Calculated properties

We ran HSE06 on lead tin magnesium telluride (PbSn2Mg2Te5) in I4mm (ε_[110] = +3%, uniaxial) and found that its computed minimum direct band gap is 0.907 eV, its strain energy per atom is 8.060 meV atom⁻¹ and its uniaxial stress (tension positive) is 2.668 GPa.
When intermetallic TiNi4Al5 in P4/mmm is calculated with TM, the density of states within about 0.2 eV of the Fermi energy is 0.503 states/eV per atom.
When In2TeS4 in C2/m is calculated with rev-vdW-DF2, the formation energy from the elements is -0.43 eV/atom.
When intermetallic TiPd2Ag4 in C2/m is calculated with OFR2, the density of states within about 0.2 eV of the Fermi energy is 0.468 states/eV per atom.
When V2CuGa in Ama2 is calculated with r2SCAN, the V/N is 13.3 A^3/atom.
When scandium titanium zinc nitride (Sc2TiZnN) in P4/mmm (ε = -4.5% along [001], all other strain components zero) is calculated with PBEsol, the density of states within about 0.2 eV of the Fermi energy is 0.612 states/eV per atom, the strain energy per atom is 33.97 meV atom⁻¹ and the uniaxial stress (tension positive) is -16.19 GPa.
We ran r2SCAN on W4Fe5Ge in P4/mmm and found that its net magnetization is 0.86 μ_B/atom.
We ran rVV10 on C4H10 in P21/c (-3.6% biaxial strain in the (001) plane) and found that its computed electronic band gap is 6.89 eV.
When KCoGaF6 in P312 is calculated with HSE06, the net magnetization is 0.33 μ_B/atom.
We ran WC on wurtzite AlN in P63mc and found that its computed minimum direct band gap is 4.184 eV. When AlN (P63mc) is measured, the band gap is 6.2 eV (adamantine, 300 K).
We ran PBEsol on wurtzite zinc monosulfide (hexagonal wurtzite as starting point) and found that its V/N is 19.2 A^3/atom. Experiment gives it a volume of 19.81 Å³/atom (diffraction).
We ran r2SCAN+rVV10 on Ti2VPt in Ama2 and found that its density of states within about 0.2 eV of the Fermi energy is 0.794 states/eV per atom.
When Ca2Pt2Zn in Immm is calculated with HSE06, the computed electronic band gap is 0.00 eV.
We ran r2SCAN on Cd2BeS2Se in Imm2 and found that its formation energy from the elements is -0.86 eV/atom.
When C12H8O4S4 in C2221 ((001)-plane biaxial strain: -2.4%) is calculated with BLYP+D3, the effective mass of electrons is 1.62 m₀.
When H6SeSBr2 in R3m (+1% biaxial strain in the (0001) plane) is calculated with LDA, the computed electronic band gap is 3.99 eV.
When Fe6Si3N2 in R-3m (P = 6 GPa) is calculated with LDA, the density of states within about 0.4 eV of the Fermi energy is 0.906 states/eV per atom, the spin polarization around the Fermi energy is -12.07 % and the maximum local spin moment is 1.476 μB.
We ran r2SCAN on intermetallic Ta16AlGa in C2/m (P = 7.5 GPa) and found that its lattice parameter a is 10.18 Å, its cell parameter along the b axis is 9.563 Å, its c-axis lattice parameter is 6.741 Å, its density ρ is 16.05 g cm⁻³, its mean nearest-neighbour distance is 2.796 Å and its minimum first-shell distance around Al is 2.797 Å.
When intermetallic CrFe2Ni9 in P4/mmm is calculated with LDA (remark: doubtful: it includes the strain energy of another functional's geometry), the formation energy from the elements is 0.01 eV/atom.
We ran MACE-MPA-0 (machine-learned potential) on intermetallic CaYPt2Ga in Imm2 and found that its bulk modulus K is 91 GPa.
When Mg2CuScS4 in I-42m is calculated with HSE06, the formation energy from the elements is -1.43 eV/atom.
We ran MS-PBEl on Ag2CuSbSe4 in Fmm2 and found that its density of states within about 0.4 eV of the Fermi energy is 0.364 states/eV per atom.
We ran r2SCAN on VSiCSn in Pmm2 and found that its density of states within about 0.2 eV of the Fermi energy is 0.473 states/eV per atom, its spin polarization around the Fermi energy is 56.50 % and its maximum local spin moment is 2.535 μB.
We ran vdW-DF-cx on intermetallic Pd2Pb in P63/mmc ((0001)-plane biaxial strain: +2%) (remark: doubtful: the average over energy may be far from the value at the Fermi level itself, and can even change the other way) and found that its density of states within about 0.2 eV of the Fermi energy is 0.541 states/eV per atom.
When lithium magnesium zinc nitride (Li2MgZnN2) in R3m is calculated with HSEsol, the effective mass of electrons is 0.23 m₀.
When zinc copper sulfide (Zn3CuS4) in P-43m is calculated with PBEsol+SOC (remark: doubtful: the average over energy may be far from the value at the Fermi level itself, and can even change the other way), the density of states within about 0.2 eV of the Fermi energy is 0.596 states/eV per atom.
We ran PBEsol on cadmium zinc telluride (CdZnTe2) in R3m ((0001)-plane biaxial strain: -3%) and found that its V/N is 29.6 A^3/atom.
We ran HSE06 on barium iron nickel phosphide (BaFeNiP2) in F222 (remark: doubtful: the cell isn't fully relaxed) and found that its formation energy from the elements is -0.81 eV/atom.
When CClN in I4mm (P = 1.5 GPa) is calculated with PET-OMat-S+D3(BJ) (machine-learned potential), the V/N is 19.9 A^3/atom. As measured, CClN (Pmmn) at ambient pressure has a volume of 21.63 Å³/atom (diffraction).
When Nb4W2CoNi in R-3m is calculated with PBEsol (remark: without LO-TO splitting), the highest Γ-point phonon frequency is 213 cm⁻¹.
We ran rVV10 on PtMoSe4 in C2/m (remark: without LO-TO splitting) and found that its highest Γ-point phonon frequency is 224 cm⁻¹.
When intermetallic Ca2PtAu in Amm2 (ε_[100] = +1.2%, uniaxial) is calculated with r2SCAN, the computed electronic band gap is 0.00 eV.